Simulation summary

| compound | space group | measured | method | magnetic moment [μB/atom] |
|---|---|---|---|---|
| nickel(III) hydroxide | C2 | - | r2SCAN+U+rVV10 | 0.0 |
| (POBr3)2(Br2) | P-1 | - | r2SCAN+rVV10 | 0.0 |
| GaVO3 | R3c | - | DFT-PBE | 0.4 |
| sodium zinc orthosilicate | Pc | - | hybrid DFT (HSE06) | 0.0 |
| CoOHCl | P6_3mc | - | r2SCAN+rVV10 | 0.0 |
| PCl5 | P-43m | - | r2SCAN+D4 | 0.0 |
| BiAg3S3 | R3c | - | r2SCAN+D4 | 0.0 |
| Cr2O3 | R32 | - | r2SCAN+U | 0.0 |
| NaFeO2 | Pna21 | NaFeO2 (R-3m): saturation moment per atom = 1.25 μB (in a saturating field, pulsed-field magnetization to 25 T) | r2SCAN+U+rVV10 | 0.0 |
| Cs3KAu4 | Pm-3m | - | DFT-PBE | 0.0 |
| sodium manganese dioxide | I4_1/a | - | DFT (r2SCAN) | 0.0 |
| CrFe2CdO6 | P1 | - | r2SCAN+U | 0.2 |
| CoNiAl2 | Fm-3m | - | DFT (r2SCAN) | 0.3 |
| sodium magnesium hydride | R-3c | - | DFT (r2SCAN) | 0.0 |
| SrHfO3 | Pnma | - | hybrid DFT (HSE06) | 0.0 |
| ZnEuSi | P6_3/mmc | - | DFT-PBE | 2.3 |